crystal, space group, case, method, remark, highest Γ-point phonon frequency [1/cm], expt.
Sn3GeO8, Cmmm, -, r²SCAN, without LO-TO splitting, 789, -
ZnSnO₂, No. 99, -, PBE+D3(BJ), without LO-TO splitting, 586, -
PtZrS₄, No. 10, +0.8% biaxial strain parallel to (100), PBE+D3(BJ), without LO-TO splitting, 338, -
Zr₅C₂N₃, No. 166, -, PET-OMat-S (machine-learned potential), without LO-TO splitting, 584, -
Sr2Y2CP2, P-6m2, -, PET-MAD-S 1.6 (machine-learned potential), without LO-TO splitting, 416, -
trigonal K₂GeF₆, -, -, MACE-MPA-0 (machine-learned potential), without LO-TO splitting, 563, "highest zone-centre phonon 630 cm⁻¹ (powder, Raman)"
MoWS₄, -, sheet, Stillinger-Weber (force field), without LO-TO splitting, 498, -
ZnCNi3, Pm-3m, -, MACE-MPA-0 (machine-learned potential), without LO-TO splitting, 531, -
matlockite-type SrFCl, -, -, PBEsol, without LO-TO splitting, 311, -
WS₂, -, "sheet, uniaxial strain of +2% in the sheet plane, transverse to the shortest primitive vector, no Poisson relaxation", Stillinger-Weber (force field), without LO-TO splitting, 486, -
Ga₃NPAs, No. 156, -, PET-OMat-S (machine-learned potential), without LO-TO splitting, 535, -
In₄AsN₃, No. 215, -, LDA, without LO-TO splitting, 483, -